First-principles data

LaCrH6 in R-3m | r²SCAN (remark: not the ground state) | volumetric mass density: 4.259 g/cm³ | average nearest-neighbour interatomic distance: 1.794 Å | unit cell dimension a: 4.636 Å | unit-cell parameter c: 12.38 Å | average nearest-neighbor distance at the 6-coordinate Cr site: 1.685 Å
LuHBrI in P-3m1, P-3m1 configuration, 25% heteroatomic pairs | HSE06+D3 | volumetric mass density: 6.630 g/cm³ | average nearest-neighbour interatomic distance: 2.586 Å | unit cell dimension a: 3.832 Å | unit-cell parameter c: 30.16 Å
ScAl6GaP8 in P3m1 | r²SCAN | volumetric mass density: 2.578 g/cm³ | average nearest-neighbour interatomic distance: 2.382 Å | unit cell dimension a: 3.886 Å | unit-cell parameter c: 25.83 Å | average nearest-neighbor distance at the 4-coordinate P site: 2.395 Å
VTaMoMn in P42/mmc | GGA-PBEsol | volumetric mass density: 11.28 g/cm³ | average nearest-neighbour interatomic distance: 2.636 Å | unit cell dimension a: 4.296 Å | unit-cell parameter c: 6.109 Å | average nearest-neighbor distance at the 8-coordinate Ta site: 2.636 Å
MgCdCu3Al in P63mc | r²SCAN | volumetric mass density: 6.723 g/cm³ | average nearest-neighbour interatomic distance: 2.597 Å | unit cell dimension a: 5.062 Å | unit-cell parameter c: 7.887 Å | average nearest-neighbor distance at the 6-coordinate Al site: 2.474 Å
Cs2CrClBr5 in I4mm, AFM stacking of FM (101) layers | GGA-PBEsol | volumetric mass density: 4.395 g/cm³ | average nearest-neighbour interatomic distance: 2.680 Å
CsRbMgH4 in Cmcm | GGA-PBEsol | volumetric mass density: 3.263 g/cm³ | average nearest-neighbour interatomic distance: 2.272 Å | unit cell dimension a: 5.921 Å | lattice parameter b: 14.35 Å | unit-cell parameter c: 5.912 Å | average nearest-neighbor distance at the 6-coordinate Mg site: 2.048 Å
PtCo2 in Fd-3m | GGA-PBEsol | volumetric mass density: 14.40 g/cm³ | average nearest-neighbour interatomic distance: 2.471 Å | unit cell dimension a: 6.610 Å | average nearest-neighbor distance at the 16-coordinate Pt site: 2.771 Å
γ′-TiCo3 | GGA-PBEsol | volumetric mass density: 8.395 g/cm³ | average nearest-neighbour interatomic distance: 2.505 Å | unit cell dimension a: 3.542 Å | average nearest-neighbor distance at the 12-coordinate Ti site: 2.505 Å; vs experiment: a = 3.612 Å (295 K)
manganese disulphide in P42/mnm | GGA-PBEsol | volumetric mass density: 4.228 g/cm³ | average nearest-neighbour interatomic distance: 2.240 Å | unit cell dimension a: 5.293 Å | unit-cell parameter c: 3.338 Å | average nearest-neighbor distance at the 3-coordinate S site: 2.243 Å; vs experiment: MnS2 (hauerite, Pa-3): density = 3.46 g/cm³ (from specific gravity)
Ti5PbSi2 in I4/mcm | r²SCAN | volumetric mass density: 6.184 g/cm³ | average nearest-neighbour interatomic distance: 2.600 Å | unit cell dimension a: 6.691 Å | unit-cell parameter c: 12.06 Å | average nearest-neighbor distance at the 10-coordinate Pb site: 2.872 Å
TaW4MoP6 in P3m1 | r²SCAN | volumetric mass density: 9.881 g/cm³ | average nearest-neighbour interatomic distance: 2.387 Å | unit cell dimension a: 3.104 Å | unit-cell parameter c: 24.14 Å | average nearest-neighbor distance at the 4-coordinate P site: 2.402 Å